1. orthorhombic Ga<sub>4</sub>PAs<sub>2</sub>Sb in No. 38, +2% uniaxial strain along [010]: GFN1-xTB (tight binding) volume 25.0 Å³ per atom
2. trigonal Zn3SSeTe in P3m1, ε_biax = -1.5% in the (0001) plane: GW (G₀W₀@PBE) theoretical band gap E<sub>g</sub> 0.89 eV
3. trigonal SnSi<sub>4</sub>C<sub>5</sub> in No. 156: DFT (PBEsol) (remark: doubtful: it includes the strain energy of another functional's geometry) enthalpy of formation 0.06 eV atom⁻¹
4. AuCu3-type ScPd<sub>3</sub>: PET-OMat-S (machine-learned potential) volume 16.1 Å³ per atom; vs experimental value: volume = 15.50 Å³/atom (diffraction)
5. tetragonal CdZn<sub>4</sub>Se<sub>5</sub> in No. 119, -2% uniaxial strain along [001]: Stillinger-Weber (force field) strain energy E<sub>s</sub> 1.889 meV/atom, uniaxial stress (+ tensile, − compressive) -1.258 GPa
6. trigonal Sn<sub>2</sub>GeTe<sub>3</sub> in No. 164, -2% biaxial strain in the (11-20) plane: PET-MAD-S 1.6 (machine-learned potential) strain energy E<sub>s</sub> 6.313 meV/atom, mean in-plane normal stress in the tension-positive convention -1.723 GPa
7. wurtzite aluminium nitride in No. 186, at 12 GPa: r2SCAN+D4 electron effective mass 0.33 m0
8. monoclinic TiSnS<sub>4</sub> in No. 7, -1.2% biaxial strain in the (001) plane: DFT-LDA strain energy E<sub>s</sub> 2.009 meV/atom, mean in-plane normal stress in the tension-positive convention -1.451 GPa